Simulation summary

When 1T-PtS2 (P-3m1) (-3% biaxial strain in the (10-10) plane) is calculated with rVV10, the energy relative to the unstrained structure is 12.98 meV per atom and the mean in-plane stress σ_∥ (positive = tensile) is -3.804 GPa.
We ran PBEsol on Cu2SnS3 (Imm2) and found that its V/N is 19.5 Å^3/atom. When Cu2SnS3 (Cc) is measured, the volume is 20.06 Å³/atom (293 K, diffraction).
We ran r2SCAN on β-ZrSi and found that its frequency of the lowest Γ-point optical mode (negative values denote imaginary frequencies) is 160.3 cm^-1.
When RhGa2In (I-4m2) is calculated with LDA, the mean density of states in a window of roughly ±0.2 eV centred on E_F is 0.613 states/eV per atom and the mean Fermi velocity ⟨v_F⟩ is 4.595 10⁵ m/s.
When Ga2PSb (I-42d) is calculated with BEEF-vdW, the formation energy from the elements is -0.26 eV atom⁻¹.
When Ga2AlInAs3Sb (Cm) is calculated with r2SCAN, the ρ_calc is 5.089 g/cm³, the average nearest-neighbor distance is 2.506 Å, the a is 8.331 Å, the cell parameter along the b axis is 8.345 Å, the cell length c is 7.198 Å and the conventional-cell β is 125.0 °.
When CdGaAlSeS2Te (P1) is calculated with HSE06, the calculated bandgap is 2.55 eV.
When Ag2CuGaF6 (C2/m) is calculated with Hartree-Fock, the calculated lowest direct band-gap energy E_dir is 11.78 eV.
When hexagonal GaTe ([1-100] axis strained uniaxially by -1.2%) is calculated with r²SCAN+D3(BJ), the a is 4.035 Å, the cell length c is 17.05 Å, the ρ_calc is 5.414 g/cm³, the average nearest-neighbor distance is 2.538 Å, the minimum first-shell distance around Te is 2.653 Å and the maximum first-shell bond length around tellurium is 2.661 Å. As measured, unstrained GaTe (GaS type, P63/mmc) has a = 4.06, c = 16.96 Å. As measured, unstrained GaTe (monoclinic, C2/m) has a density of 5.44 g/cm³.
We ran r2SCAN on HfTiAuCu (P4mm) and found that its mean density of states in a window of roughly ±0.4 eV centred on E_F is 0.521 states/eV per atom.
We ran HSE06 on Ga5P3Sb2 (I-4m2) and found that its calculated bandgap is 1.24 eV.
We ran r2SCAN on CsCoS2 (Immm) ([001] axis strained uniaxially by -1.2%) and found that its magnetic moment is 0.95 Bohr magnetons per atom.